DFT results

When Ba1 Hg1 Se2 (Pmc21) is measured, the volume is 30.76 Å³/atom (153 K, diffraction). r2SCAN predicts that Ba1 Hg1 Se2 in Pmc2<sub>1</sub> has a cell volume per atom of 32.3 Å^3/atom.

r2SCAN+rVV10 gives Cl1 O5 Re1 Tc1 in P4/nmm a cell volume per atom of 15.3 Å^3/atom.

r2SCAN gives C1 Mo1 Ta1 in P31m a theoretical density of 12.24 g cm⁻³, a cohesive energy per atom of 7.49 eV per atom and a density of states at the Fermi level of 0.40 per eV per atom.

r2SCAN+rVV10 gives mercury(I) oxide in P-1 a bulk elastic modulus of 48 GPa.

r2SCAN gives Ir1 Sr1 in Pnma (NSP calculation) an enthalpy of formation of -0.33 eV per atom.

r2SCANh gives F7 Pb2 Y1 in I4 an enthalpy of formation of -3.37 eV per atom.

PET-MAD, harmonic (on a structure that the potential relaxed and DFT didn't) gives Ca5Si2N6 in Cm a lowest zone-center optical phonon frequency (MLIP, imaginary shown as negative) of 106 cm^-1, a maximum phonon frequency at Γ from a machine-learned interatomic potential (no NAC) of 814 cm^-1, a lowest cell-doubling zone-boundary phonon frequency (MLIP, imaginary modes shown as negative) of 69 cm^-1, a frequency of the most unstable phonon mode with a machine-learned interatomic potential (negative, or 0 if all modes are stable) of 0 cm^-1, a highest phonon frequency from a machine-learned interatomic potential of 865 cm^-1 and a MLIP-predicted mean phonon wavenumber of 389 cm^-1.

r2SCAN gives Fe5 Li2 O8 in C2/m a theoretical density of 4.69 g cm⁻³, a cohesive energy per atom of 4.98 eV per atom and a density of states at the Fermi level of 0.23 per eV per atom.